When SnCaAs₂O₈ (C2/m, No. 12) is calculated with SevenNet-l3i5+D3(BJ) (machine-learned potential), the volume is 13.7 A^3/atom.
We ran r2SCAN+rVV10 on C54 titanium digermanide (Fddd, No. 70) (+2% strain applied along the [100] axis) and found that its volume is 15.9 A^3/atom. In experiments on unstrained TiGe2 (Fddd), the volume is 15.97 Å³/atom (diffraction).
We ran rVV10 on TiMoSe4 (Cm) and found that its volume is 21.7 A^3/atom.
When ε-iron monosilicide (P2₁3, No. 198) ((110) biaxial strain, ε = -4.5%) is calculated with r2SCAN, the volume is 10.0 A^3/atom.
When NbTaSi₃C₅ (P3m1, No. 156) (-1% strain applied along the [11̄00] axis) is calculated with SevenNet-0 (machine-learned potential), the volume is 11.8 A^3/atom.
We ran r2SCAN on Y₄CGe₂ (I4/mmm, No. 139) and found that its volume is 23.8 A^3/atom.
When niobium disilicide (P6/mmm, No. 191) is calculated with r2SCAN+rVV10, the volume is 14.5 A^3/atom. Experiment gives NbSi2 (P6222) a volume of 14.60 Å³/atom (diffraction).
When SnCdAsP (P1, No. 1) is calculated with PET-OMat-S (machine-learned potential), the volume is 27.8 A^3/atom.
We ran r2SCAN+rVV10 on InPd₄Cu (Cmmm, No. 65) and found that its volume is 14.9 A^3/atom.
We ran PBEsol on ordered Mg₀.₅Cd₀.₅Co (P4/mmm, No. 123) (remark: not the ground state) and found that its volume is 14.1 A^3/atom.
We ran PBEsol+SOC on In₂Au₃PdCa₂ (P3m1, No. 156) (pressure: 1 GPa) and found that its volume is 20.8 A^3/atom.
When InPd₂Sr (Pmma, No. 51) ((001) biaxial strain, ε = +2%) is calculated with PET-MAD-S 1.6 (machine-learned potential), the volume is 23.3 A^3/atom.